## rock salt MgSe [Fm-3m, cubic]
HSEsol results
calculated smallest direct gap: 3.538 eV
observed: MgSe (zincblende, F-43m): band gap = 4.0 eV

## TaTi3Ge4Si4 [C2]
PET-OMat-S (machine-learned potential) results
lowest optical phonon at the zone centre (negative if imaginary): 89.71 cm⁻¹

## Pt₂AuCuAl₁₂ [P3m1, trigonal], at 20 GPa
DFT (r2SCAN) results
volume: 14 Å³/atom

## Sn₂GeSe₆ [P-31m, trigonal], -1.2% biaxial strain in the (0001) plane
r²SCAN+D3(BJ) results
lattice constant a: 6.420 Å
lattice constant c: 6.274 Å
density: 5.813 g/cm³
mean distance to the nearest neighbour: 2.595 Å
shortest distance from Sn to its first shell of neighbours: 2.688 Å
longest distance from Sn to its first shell of neighbours: 2.688 Å

## In2PAs [F-43m]
GFN1-xTB (tight binding) results
volume: 27 Å³/atom

## Fe₃Ni [Pm-3m, cubic], on the lattice of Fe3Pt
MACE-MPA-0 (machine-learned potential) results
bulk modulus: 105 GPa

## CaCdAsBr [Pmm2], at 1 GPa
DFT (PBE) results
volume: 34 Å³/atom

## NbPtAl₂ [I-4m2, tetragonal]
DFT (r2SCAN) results
density of states within about 0.2 eV of the Fermi level: 0.750 states/eV per atom
mean Fermi velocity: 3.501 10⁵ m/s

## GaAlSb2 [P3m1]
PET-OMAD-S (machine-learned potential) results
shear modulus (Hill average): 26.27 GPa
Young's modulus (Hill average): 66.81 GPa
elastic constant C11: 84.98 GPa
elastic constant C12: 33.44 GPa
elastic constant C13: 25.14 GPa
elastic constant C33: 101.2 GPa

## ferroelectric LiNbO₃, +3% biaxial strain in the (0001) plane
PET-MAD-S 1.6 (machine-learned potential) results
energy relative to the unstrained cell: 11.91 meV/atom
mean in-plane stress, positive in tension: 5.574 GPa

## Mg2SnSiN4 [Pc]
LAK results
mean electron mass: 0.29 m_e

## ZnGeN₂ [P3m1, trigonal]
DFT (PBEsol) results
volume: 12 Å³/atom
observed: ZnGeN2 (Pna21): volume = 11.40 Å³/atom (diffraction)

## Ta₂VN₃ [P-6, hexagonal]
r²SCAN+rVV10 results
remark: doubtful
density of states within about 0.2 eV of the Fermi level: 0.168 states/eV per atom

## K2PdC2 [P-3m1]
DFT (PBE) results
elastic constant C33: 243.8 GPa
elastic constant C44: 5.79 GPa
Poisson's ratio (Hill average): 0.308

## NiFe [P2/m, monoclinic]
DFT (PBE) results
volume: 11 Å³/atom
observed: NiFe (P4/mmm): volume = 11.49 Å³/atom (diffraction)

## CuBiO₂ [P4mm, tetragonal]
PBE+U+D3 results
density of states within about 0.2 eV of the Fermi level: 0.167 states/eV per atom
mean Fermi velocity: 5.332 10⁵ m/s

## BaCl₂ [Pnma, orthorhombic], -2.4% biaxial strain in the (001) plane
GLLB-SC results
calculated band gap: 8.3 eV

## Cs₂PdI₆ [Fm-3m, cubic]
DFT (PBEsol) results
lattice constant a: 11.17 Å
density: 5.399 g/cm³
mean distance to the nearest neighbour: 2.968 Å
shortest distance from Pd to its first shell of neighbours: 2.687 Å
longest distance from Pd to its first shell of neighbours: 2.687 Å
observed: a = 11.332 Å (single crystal, single-crystal X-ray diffraction)

## GdAlO₃ [P3m1, trigonal]
r²SCANh results
largest spin moment on one atom: 6.774 μB
observed: GdAlO3 (Pnma): ordered moment = 6.1 μB (for Gd, below 0.83 of the Néel temperature, neutron diffraction)

## ZrTiMo4N6 [P-3m1]
r²SCAN+rVV10 results
density of states within about 0.4 eV of the Fermi level: 0.347 states/eV per atom

## Zn₄SSe₂Te [P3m1, trigonal]
DFT (PBE) results
elastic constant C33: 110.1 GPa
elastic constant C44: 21.57 GPa
Poisson's ratio (Hill average): 0.297
longitudinal speed of sound in a polycrystal: 4.236 km/s
transverse speed of sound in a polycrystal: 2.277 km/s
elastic Debye temperature: 262.1 K

## SrCaO2 [R-3m]
rigid-ion Morse (force field) results
elastic constant C44: 70.92 GPa

## Pt3SSe5 [R3], +3% biaxial strain in the (0001) plane
DFT (PBE) results
remark: doubtful
density of states within about 0.2 eV of the Fermi level: 0.207 states/eV per atom

## Tl₂TiF₆ [P-3m1, trigonal], on the lattice of Cs2TiF6
DFT (r2SCAN) results
calculated smallest direct gap: 4.771 eV